First-principles data

| Crystal | Space group | Case | Functional | Remark | Cell volume per atom [A^3/atom] | experimental value |
|---|---|---|---|---|---|---|
| C₁₀H₁₀F₆IN₂P | #12 | - | SevenNet-0+D3(BJ) (machine-learned potential) | - | 12.0 | volume = 12.15 Å³/atom (100 K, diffraction) |
| C11H12FIN4O3 | P1 | at 1 GPa | MACE-MPA-0+D3(BJ) (machine-learned potential) | - | 10.3 | C11H12FIN4O3 (P1) at ambient pressure: volume = 10.30 Å³/atom (293 K, diffraction) |
| MoCr5AlGa | Pmm2 | - | r2SCAN | - | 12.4 | - |
| TiNb₅Al₂ | #115 | - | SevenNet-l3i5 (machine-learned potential) | - | 17.5 | - |
| LuLi₄ | #87 | - | BEEF-vdW | - | 21.1 | - |
| YCu₃P₂ | #164 | - | HSE06 | - | 15.1 | - |
| Ta3NbW2C3 | P3m1 | P3m1 order with 0% unlike pairs | PET-OMAD-S (machine-learned potential) | - | 13.2 | - |
| C₈H₇SbO₂ | #4 | - | rVV10 | - | 11.6 | - |
| SnSTe | R-3m | - | r2SCAN+rVV10 | - | 27.4 | - |
| NbRuCu | #107 | - | PBEsol | - | 14.3 | - |
| ScCuF₆ | #166 | - | r2SCAN | - | 10.2 | - |
| TiSn₂S₄Se₂ | #12 | - | rev-vdW-DF2 | - | 22.9 | - |
| Ag₃NbS₃Se | #160 | - | PET-OMat-S (machine-learned potential) | - | 28.5 | - |
| Mg₂In₄AlZnSn₄ | #23 | - | PBEsol | - | 24.3 | - |
| MgCd₄Se₂Te₃ | #160 | - | PBEsol | - | 31.6 | - |
| V3Cr2 | I4/mmm | - | SevenNet-l3i5 (machine-learned potential) | - | 12.5 | - |
| Ca₂LaNaSe₄ | #65 | - | PBEsol | - | 26.5 | - |
| MgAuSb | #216 | (001) in-plane biaxial strain of -1% | HSEsol | - | 21.8 | - |
| CdAlSbSe | #160 | - | Hartree-Fock | - | 30.4 | - |
| Al₃B₅Sb₅As₃ | #156 | - | PBEsol | - | 19.7 | - |
| BaSrSe₂O₈ | #164 | - | r2SCAN | - | 18.7 | - |
| Mn2Fe5Ni3 | P2/m | - | PBEsol | doubtful | 10.6 | - |
| W₃GaC₂ | #194 | - | r2SCAN | - | 12.4 | - |
| FeCu₂Al₄ | #166 | R3̄m configuration, 50% heteroatomic pairs | r2SCAN | - | 13.5 | - |